delafossite LaCuO2 (R-3m) by vdW-DF (remark: doubtful) -> hole effective mass (harmonic mean over directions) 2.181 m_e
MgCoIrSn (F-43m), on the lattice of MgRuIrSn by r2SCAN -> mean nearest-neighbour (NN) spacing 2.724 Å, mean bond length between the Co site and its 8 nearest neighbours 2.724 Å
Cd<sub>5</sub>STe<sub>4</sub> (Imm2, No. 44) by PBEsol -> atomic volume 32.1 Å³ per atom
Sn<sub>3</sub>Sb<sub>2</sub>Se<sub>6</sub> (P-31m, No. 162), shear strain of +2.25% between the [11-20] and [0001] directions by LDA -> electronic density of states near the Fermi level (within about 0.4 eV) 0.147 states/eV per atom
TaNbNi<sub>2</sub>Si<sub>2</sub> (Pmn2<sub>1</sub>, No. 31) by HISS -> atomic volume 13.1 Å³ per atom
NaGaGeO4 (I-4) by HSE06 -> calculated VBM–CBM gap 5.16 eV
super-tetragonal bismuth ferrite, uniaxial strain ε = +2.4% along [110] by B3PW91 -> total magnetic moment per atom 0.00 μB per atom [lab value: BiFeO3 (perovskite): saturation moment per atom = 0.01 μB (in a saturating field, 5 K, weak ferromagnetism of canted antiferromagnet, epitaxial film, SQUID magnetometry)]
C4H5N3O2 (P1), at 3 GPa by HSE06+D3 -> atomic volume 8.3 Å³ per atom [lab value: C4H5N3O2 (P1) at ambient pressure: volume = 9.69 Å³/atom (105 K, diffraction)]
CO (Fm-3m) by LDA -> modulus of rigidity (Hill average) 112.5 GPa, modulus of elasticity (Hill average) 285.2 GPa, energy relative to the P213 phase 2346 meV atom⁻¹, Poisson's ratio ν<sub>H</sub> in the Hill approximation 0.268, longitudinal sound velocity v<sub>l</sub> (polycrystalline) 10.54 km/s, transverse sound velocity v<sub>t</sub> of the polycrystalline aggregate 5.935 km/s
MgZrCo2 (Fm-3m), +4.5% biaxial strain in the (110) plane by PBEsol -> electronic density of states near the Fermi level (within about 0.2 eV) 0.468 states/eV per atom, average band velocity magnitude at E<sub>F</sub> 3.233 10⁵ m/s, energy difference ΔE with respect to the unstrained lattice 40.15 meV atom⁻¹, mean in-plane stress (negative in compression) 9.292 GPa
Ba3Mg2Cu2As4 (P-3m1) by HSE06 -> absorption edge at α = 10 μm⁻¹ 1.946 eV, R at 589 nm 35.42 %, RI at 589 nm 3.847, k at 589 nm 0.579, RI at 193 nm 1.505, k at 193 nm 2.314
MgCdSn4O6 (Pm), +2% biaxial strain in the (001) plane, other dimensions held by HSE06+D3(BJ) -> calculated smallest valence-to-conduction band gap at the same k-point 1.712 eV
antimony trifluoride (Fm-3m, No. 225) by PET-OMAD-S (machine-learned potential) -> atomic volume 11.0 Å³ per atom [lab value: SbF3 (Ama2): volume = 16.76 Å³/atom (diffraction)]
In<sub>2</sub>SnS<sub>5</sub> (P1, No. 1) by PET-MAD-S 1.6 (machine-learned potential) -> enthalpy of formation -0.56 eV/atom
Pb<sub>2</sub>MgZn<sub>3</sub>S<sub>6</sub> (Pm, No. 6) by r2SCAN -> m<sub>e</sub>* 0.59 m_e
CdFe3O4 (R-3m) by LDA+U -> largest atomic spin magnetic moment 3.236 Bohr magnetons
dinickel germanide (P-62m, No. 189), lattice parameters set to Pt<sub>2</sub>Ge values by SCAN+rVV10 -> electronic density of states near the Fermi level (within about 0.2 eV) 0.437 states/eV per atom
Cs<sub>2</sub>PuO<sub>2</sub>F<sub>4</sub> (C2/m, No. 12) by SevenNet-0 (machine-learned potential) -> frequency of the lowest Γ-point optical mode (negative values denote imaginary frequencies) 39.90 cm^-1
MgLuCu<sub>2</sub> (Amm2, No. 38) by MACE-MPA-0 (machine-learned potential) (remark: without LO-TO splitting) -> highest optical phonon frequency at Γ 198 cm^-1
copper(I) vanadate (I-42m, No. 121) by PET-OMAD-S (machine-learned potential) -> atomic volume 11.3 Å³ per atom
HfSb (Fm-3m) by r2SCAN -> crystallographic density D<sub>x</sub> 10.29 g cm⁻³, mean nearest-neighbour (NN) spacing 2.893 Å, a 5.787 Å, shortest distance between hafnium and a neighbouring atom 2.893 Å
BiSbSeTe2 (R3m) by r2SCAN+rVV10 (remark: doubtful: it includes the strain energy of another functional's geometry) -> enthalpy of formation -0.26 eV/atom
HfZrOsCo (F-43m, No. 216) by WC -> total magnetic moment per atom 0.25 μB per atom
Y<sub>6</sub>Al<sub>2</sub>O (Fm-3m, No. 225) by MACE-MPA-0 (machine-learned potential) -> longitudinal sound velocity v<sub>l</sub> (polycrystalline) 4.883 km/s, transverse sound velocity v<sub>t</sub> of the polycrystalline aggregate 2.785 km/s, Debye temperature Θ<sub>D</sub> from the average sound velocity 316.2 K